Simulation summary

r2SCAN+rVV10 gives MoGe2 (space group Pnma) (+2% uniaxial strain along [001]) a theoretical E_gap of 0.00 eV. As measured, unstrained MoGe2 (phase not stated) has a band gap of 0 eV (metallic, no gap).

PBE predicts that KScHf2O6 (space group Amm2) has a theoretical E_gap of 3.51 eV.

SevenNet-l3i5 (machine-learned potential) predicts that MoHfC (space group P3m1, no. 156) (remark: without LO-TO splitting) has a highest-frequency Γ mode without LO–TO splitting of 555 cm^-1.

MACE-MPA-0 (machine-learned potential) predicts that PtPd2NiSi4 (space group Pm) (+2% uniaxial strain along [100], other dimensions held) has an E_strain of 4.349 meV/atom and a uniaxial stress (+ tensile, − compressive) of 4.743 GPa.

SevenNet-l3i5 (machine-learned potential) gives rutile GeO2 (space group P42/mnm) (-0.8% uniaxial strain along [100]) a V/N of 9.7 Å3/atom. When unstrained GeO2 (P42/mnm) is measured, the volume is 9.26 Å³/atom (diffraction).

PBE gives fcc Pt a V/N of 15.6 Å3/atom. Measurements on it find a volume of 15.08 Å³/atom (diffraction).

PET-OMat-S (machine-learned potential) predicts that InAl5N6 (space group P3m1) has a V/N of 11.5 Å3/atom.

PBEsol gives Co7Pd3 (space group P3m1) a theoretical E_gap of 0.00 eV.

PBE gives SnGe4Se5 (space group I4/mmm, no. 139) a formation energy of -0.24 eV/atom.

GFN1-xTB (tight binding) predicts that ZrSi5C6 (space group R3) has a V/N of 12.0 Å3/atom.

MACE-MPA-0 (machine-learned potential) predicts that In2Ti4SiO (space group P-3m1, no. 164) has a lowest ω_opt(Γ) (< 0 if imaginary) of 56.51 cm^-1.

HSE03 gives BaSrTi2O6 (space group Fm-3m) (+2.25% shear strain between [001] and [110]) a theoretical min. direct gap of 2.840 eV. When BaSrTi2O6 (alloy, Pm-3m) is measured, the smallest direct gap is 3.96 eV (film, optical transmittance).

PBEsol predicts that HfSi3O8 (space group C2, no. 5) has an electron band mass of 0.61 m_0.

r2SCAN predicts that GeSi5 (space group P3m1, no. 156) (pressurized to 3 GPa) (remark: without LO-TO splitting) has a highest-frequency Γ mode without LO–TO splitting of 523 cm^-1.

PBE gives Ti2GeSi3 (space group C222, no. 21) a distance from germanium to the furthest atom in its first coordination sphere of 2.830 Å.

PBEsol predicts that Al4PtCo2Ru (space group Cmmm, no. 65) ((001) biaxial strain, ε = -0.5%) has a cell parameter a of 5.753 Å, a b lattice parameter of 11.45 Å, a lattice parameter c of 3.013 Å, a crystal density of 8.735 g/cm^3, a mean nearest-neighbor separation of 2.506 Å and a minimum first-shell coordination distance d_min of Ru of 2.544 Å.